Calculated properties

We ran PET-OMat-S (machine-learned potential) on Zr2HfRh3 [Immm] and found that its wavenumber of the lowest-lying optical phonon at the Brillouin zone centre (negative if imaginary) is 85.19 cm^-1. When rhombohedral HgIn₄As₄S [#160] is calculated with hybrid DFT (HSE06) (remark: doubtful: it includes the strain energy of another functional's geometry), the heat of formation is -0.4 eV atom⁻¹. When SbOBr [P4/nmm] is calculated with HSE06+D3, the calculated Eg (direct) is 3.110 eV and the optical transition energy (median) is 6.240 eV. We ran r2SCAN+D3(BJ) on trigonal Ta₂Mo₂S₇Te [#156] and found that its a-axis length is 3.291 angstrom, its lattice constant c is 24.98 angstrom, its ρ is 6.420 g/cm³, its average nearest-neighbor distance ⟨dNN⟩ is 2.463 angstrom, its shortest bond length from Mo to its first coordination sphere is 2.405 angstrom and its maximum first-shell Mo–neighbour separation r_max is 2.702 angstrom. We ran PET-OMat-S (machine-learned potential) on rhombohedral calcium tin selenide (CaSn₄Se₅) [#166] and found that its shear modulus (VRH average) is 24.50 GPa, its E_VRH is 62.52 GPa, its elastic modulus C11 is 76.47 GPa, its elastic modulus C12 is 24.98 GPa, its elastic modulus C13 is 37.10 GPa and its elastic modulus C33 is 66.89 GPa. When LuAsO4 [I41/amd] is calculated with hybrid DFT (HSE06), the calculated bandgap energy is 5.9 eV. We ran DFT (r2SCAN) on NiPt3Te4 [Fmmm] and found that its heat of formation is -0.2 eV atom⁻¹. When orthorhombic Y-Mn-Rh compound Y₂Mn₅Rh₃ [#36] is calculated with DFT-PBE, the heat of formation is -0.2 eV atom⁻¹. We ran r2SCAN+rVV10 on monoclinic ZrTeSe₄ [#12] and found that its harmonic mean of the directional hole effective masses is 0.178 m0. When Ca2SnO4 [Pbam] (+1% biaxial strain in the (100) plane) is calculated with rigid-ion Morse (force field), the average volume per atom is 13 Å³ per atom. In the lab, unstrained Ca2SnO4 (Pbam) shows a volume of 13.02 Å³/atom (diffraction). When tetragonal Nb-W-Co compound NbW₂Co₄ [#107] (keeping the NbW₂Mo₄ lattice) is calculated with DFT-PBEsol, the net magnetic moment μ is 0.6 μ_B/atom. When Cd3HgZn6S10 [Pm] is calculated with DFT (r2SCAN), the heat of formation is -0.8 eV atom⁻¹. We ran EAM (force field) on monoclinic Ni-Ag-Cu compound Ni₂AgCu₅ [#12] (+1% (010) biaxial strain) and found that its average volume per atom is 13 Å³ per atom. We ran HSE12s on TaPd [P4/mmm] and found that its calculated bandgap energy is 0.0 eV. When tetragonal Co-Fe-Pt-Ni compound CoFePtNi [#99] is calculated with MACE-MPA-0 (machine-learned potential), the elastic modulus C11 is 136.8 GPa, the elastic modulus C12 is 252.1 GPa, the elastic modulus C13 is 170.8 GPa, the elastic modulus C33 is 265.3 GPa and the elastic modulus C44 is 105.1 GPa. When tetragonal titanium chromium nitride (Ti₄CrN₄) [#87] is calculated with DFT (r2SCAN) (remark: doubtful: two programs disagree under PBEsol), the highest spin magnetic moment among all atomic sites is 2.025 μB. When cubic Hf-Zr-Ni-Co compound HfZrNiCo [#216] is calculated with DFT (r2SCAN) (remark: doubtful: a missing or small moment may come from starting with too little spin, or none), the average volume per atom is 16 Å³ per atom. We ran hybrid DFT (HSE06) on Sr3VN3 [Cmcm] and found that its ρ is 4.536 g/cm³, its average nearest-neighbor distance ⟨dNN⟩ is 2.145 angstrom, its a-axis length is 8.880 angstrom, its b-axis lattice constant is 10.85 angstrom, its lattice constant c is 5.406 angstrom and its average of the 3 shortest interatomic distances from the V site is 1.807 angstrom. We ran DFT (r2SCAN) on monoclinic Ni-Pd-In compound NiPd₅In₄ [#12] and found that its ρ is 9.396 g/cm³, its average nearest-neighbor distance ⟨dNN⟩ is 2.666 angstrom, its a-axis length is 17.36 angstrom, its b-axis lattice constant is 3.958 angstrom, its lattice constant c is 5.472 angstrom and its lattice angle β of the conventional cell is 99.22 °. When trigonal Mg₅ZnS₄Te₂ [#156] is calculated with MS0, the heat of formation is -1.2 eV atom⁻¹. When orthorhombic RuNi₃Ge₂Si₂ [#38] (uniaxial strain ∥ [010]: +2%) is calculated with DFT (r2SCAN), the a-axis length is 3.040 angstrom, the b-axis lattice constant is 6.866 angstrom, the lattice constant c is 9.680 angstrom, the ρ is 7.866 g/cm³, the average nearest-neighbor distance ⟨dNN⟩ is 2.369 angstrom and the shortest bond length from Ge to its first coordination sphere is 2.372 angstrom. When tetragonal Sc-Pt-Ni compound ScPt₂Ni [#139] is calculated with DFT-PBEsol, the longitudinal sound velocity vl (polycrystalline) is 4.695 km/s, the isotropic aggregate VS is 2.426 km/s and the θD from elastic constants is 330.3 K. We ran PET-MAD-S 1.6 (machine-learned potential) on trigonal barium strontium magnesium hydride (BaSrMgH₆) [#156] and found that its B0 is 45 GPa. We ran DFT-PBEsol on rhombohedral indium scandium aluminum nitride (InSc₂Al₄N₇) [#160] (+1% (0001) biaxial strain) and found that its electron effective mass is 0.35 m0. We ran hybrid DFT (HSE06) on KAg2PSe4 [I222] (on the lattice of KAu2PSe4) and found that its calculated Eg (direct) is 2.107 eV and its harmonic mean of the directional hole effective masses is 0.518 m0. We ran DFT-PBEsol on tetragonal titanium niobium antimonide (TiNbSb) [#129] and found that its heat of formation is -0.4 eV atom⁻¹. When monoclinic Pt-Ag-Au-Ga compound Pt₂AgAuGa₄ [#6] is calculated with DFT (LDA), the calculated bandgap energy is 0.0 eV. When rhombohedral Zr-Ta-Nb compound Zr₃TaNb₈ [#160] (+1% (101̄0) biaxial strain) is calculated with hybrid DFT (HSE06), the average volume per atom is 20 Å³ per atom. When CaHgAs [C2/m] is calculated with PBEsol+D3, the B0 is 66 GPa. When tetragonal calcium metatantalate [#123] is calculated with MACE-MPA-0 (machine-learned potential), the shear modulus (VRH average) is 86.15 GPa, the E_VRH is 225.3 GPa, the elastic modulus C11 is 385.8 GPa, the elastic modulus C12 is 69.12 GPa, the elastic modulus C13 is 108.8 GPa and the elastic modulus C33 is 418.6 GPa. When cubic strontium vanadium fluoride (SrVF₆) [#225] is calculated with DFT-PBEsol, the calculated bandgap energy is 0.0 eV. When 4H-germanium carbide [#186] (uniaxially strained by -4.5% along [0001], zero transverse strain) is calculated with GW (G0W0 from PBEsol), the calculated bandgap energy is 2.5 eV.